Calculated properties

[DFT (r2SCAN)] CuAsSe (Pnma), (010) surface: work function Φ = 5.2 eV
[r2SCAN, against HSE06's band edges] 4H-SiC (P6₃mc, No. 186), Pt-on-Si substitution (Pt_Si): donor level below the CBM = 1.80 eV, defect acceptor level above the valence band edge = 1.86 eV, deepest defect energy level (above the VBM or below the CBM, whichever is closer) = 1.34 eV
[r2SCAN+rVV10] (0001)-oriented NaBiTe₂ surface (R-3m, No. 166): surface energy γ = 0.4 J/m²
[r2SCAN+U] PtVO₄ (Cmmm, No. 65): B0 = 265 GPa
[DFT (r2SCAN)] (121)-oriented La₄AgTe₃ surface (P2/c, No. 13): work function Φ = 2.9 eV
[DFT (r2SCAN)] Co₂FePb (Fm-3m, No. 225): magnetization M = 1.5 μB per atom
[r2SCAN+rVV10] La₉Sb₅O₅ (P4/n, No. 85): theoretical Eg = 0.0 eV
[DFT (r2SCAN)] SrAg₂SnS₄ (I222, No. 23): rigidity modulus = 15 GPa, elastic modulus = 41 GPa
[DFT (r2SCAN)] NaLiBi2 (P4/mmm): V/N = 26 Å³ per atom
[RPBE] (001)-oriented Sr₂Nb₅O₉ surface (P4/mmm, No. 123): Ead of N using RPBE = -1.03 eV
[DFT (r2SCAN)] BaCd₂O₃ (Pmmn, No. 59): optical dielectric constant calculated with r2SCAN = 4.81
[BEEF-vdW against the same mixture relaxed again] Mg3PtAl3Ge2 (P-62m), compare: mixture: E(compound) − E(competing-phase mixture) in BEEF-vdW = -18 meV atom⁻¹
[DFT (r2SCAN)] (210)-oriented CsCl-type HfCo surface: work function Φ = 3.9 eV
[DFT (r2SCAN)] Ti₄C₃N (Pm-3m, No. 221): magnetization M = 0.0 μB per atom
[DFT (r2SCAN)] (010)-oriented Ba₅In₂O₂ surface (C2/m, No. 12) (remark: on (010), N next to Ba, H to O): r2SCAN final-state (FS) energy of NH₃ split into neighbouring adsorbates = -0.20 eV
[first-order quasi-harmonic phonons in HSE06 (with r2SCAN's k-mesh correction)] CuPN₂ (I-42d, No. 122): HSE06 volume at 300 K including vibrational effects = 9.72 Å³ per atom, fraction of the positive contribution to thermal expansion canceled by modes with negative Grüneisen parameters at 300 K (HSE06) = 0.00 %, lattice thermal expansion coefficient (1/a)(da/dT) at 300 K using HSE06 = 13.0 ppm/K, axial TEC (1/b)(db/dT) at 300 K from HSE06 = 13.0 ppm/K, HSE06 αc at 300 K = -3.8 ppm/K, minimum linear thermal expansion coefficient over all directions at 300 K (HSE06) = -3.8 ppm/K
[DD-r2SCANH with spin-orbit coupling] SrAl₂Sb₂O₇ (R32, No. 155): bandgap difference (lowest direct − fundamental, DD-r2SCANH) = 0.38 eV
[HSE06+D3] Ag₂HgSnTe₂Se₂ (C2, No. 5): magnetization M = 0.0 μB per atom
[r2SCAN+rVV10] defect chalcopyrite CdGa2Se4 (I-4), (103) surface: surface energy γ = 0.6 J/m²
[r2SCAN+rVV10] NaGa₂Ge₂ (Imm2, No. 44): magnetization M = 0.0 μB per atom
[DFT (r2SCAN)] Lu₁₅YV₁₆O₆₄ (I-4m2, No. 119): V/N = 13 Å³ per atom
[DFT (r2SCAN)] luzonite-type InGa3P4 (P-43m): rigidity modulus = 50 GPa, elastic modulus = 124 GPa
[hybrid DFT (HSE06)] SrGeO3 (P-1): theoretical min. direct gap = 5.29 eV, theoretical SOC-corrected band gap = 5.29 eV, theoretical density = 4.55 g/cc, E_hull (compound itself excluded from the hull) = -56 meV atom⁻¹; vs measured: density 4.47 g/cm³ (triclinic, direct density measurement); SrGeO3 (cubic perovskite, Pm-3m): smallest direct gap 3.5 eV, band gap 2.7 eV
[DFT (r2SCAN)] Mn₂Pd₃ (C2/m, No. 12): mean specific surface energy of the Wulff polyhedron = 1.513 J/m², dominant facet family's share of the equilibrium crystal shape (ECS) area = 37 %, particle flatness (Wulff model) = 1.02, elongation of the Wulff shape = 1.01, sphericity Ψ of the equilibrium particle shape = 0.93, energy of formation of a 5 nm nanocrystal = -0.177 eV atom⁻¹
[r2SCAN+rVV10] Sc₄Sb₃Te (P6₃/mmc, No. 194): theoretical density = 5.54 g/cc, E_hull (compound itself excluded from the hull) = 1 meV atom⁻¹, E_coh = 4.68 eV atom⁻¹, density of states at the Fermi energy = 0.33 per eV per atom
[DFT (r2SCAN)] Ag₂Au₈In (C2/m, No. 12): formation energy from the elements = -0.1 eV atom⁻¹
[HSEsol] Rb8Na15AgSb8Se32 (I-4): magnetization M = 0.0 μB per atom
[DFT (r2SCAN)] Pr₂O₂S (P-3m1, No. 164): theoretical density = 5.97 g/cc, E_hull (compound itself excluded from the hull) = -128 meV atom⁻¹; vs measured: density 6.21 g/cm³ (293 K)
[r2SCAN+rVV10] (130)-oriented CsTmCdSe₃ surface (Cmcm, No. 63): surface energy γ = 0.5 J/m²
[r2SCAN+rVV10] CuTaS₃ (Pnma, No. 62): V/N = 19 Å³ per atom; vs measured: volume 19.80 Å³/atom (diffraction)
[DFT (r2SCAN)] Ti₂CSe (P6₃/mmc, No. 194): V/N = 13 Å³ per atom
[r2SCAN+rVV10] Sr₃HgO (Pm-3m, No. 221): site magnetic moment (max.) = 0.22 Bohr magnetons, magnetic polarization J = 0.00 T, magnitude of the spin polarization at the Fermi level = 0.00 %, magnetic energy difference ΔE = E_other − EFM (lowest-energy other order) = -9 meV per magnetic atom